{"formula": "FeCu8", "sg": "I4/mmm", "xc": "r2SCAN", "remark": "not the ground state", "volume [Å³ per atom]": 11.6}
{"formula": "Pb3CdSSe3", "sg": "P4mm", "xc": "PET-OMAD-S (machine-learned potential)", "volume [Å³ per atom]": 26.3}
{"formula": "In6TeS3Se2", "sg": "Cm", "xc": "r²SCAN+D3(BJ)", "volume [Å³ per atom]": 29.2}
{"formula": "Ti3Ir2CuGaAl2", "sg": "Amm2", "xc": "r²SCAN+SOC", "volume [Å³ per atom]": 14.8}
{"formula": "Na3LiH12Si8O24", "sg": "P1", "xc": "PBEsol", "remark": "doubtful: the cell isn't fully relaxed", "volume [Å³ per atom]": 10.7}
{"formula": "BaCaSi", "sg": "Pnma", "xc": "r²SCAN+D3(BJ)-ATM", "volume [Å³ per atom]": 32.5}
{"formula": "CaCoNiSi2", "sg": "I-4m2", "xc": "r2SCAN", "volume [Å³ per atom]": 14.9}
{"formula": "Rb2TeBr3ClI2", "sg": "Cm", "xc": "PET-MAD-S 1.6 (machine-learned potential)", "volume [Å³ per atom]": 38.1}
{"formula": "pyrochlore Sc2Si2O7", "sg": "Fd-3m", "xc": "SevenNet-l3i5 (machine-learned potential)", "volume [Å³ per atom]": 9.4, "measured": "Sc2Si2O7 (C2/m): volume 11.47 Å³/atom (diffraction)"}
{"formula": "Al3GaTeSeS2", "sg": "Cm", "xc": "rev-vdW-DF2", "volume [Å³ per atom]": 24.8}
{"formula": "VO2", "sg": "C2/m", "xc": "GAM", "volume [Å³ per atom]": 10.8, "measured": "VO2 (P21/c): volume 9.84 Å³/atom (diffraction)"}
{"formula": "Fe5Ni7", "sg": "C2/m", "xc": "PBEsol", "volume [Å³ per atom]": 10.7}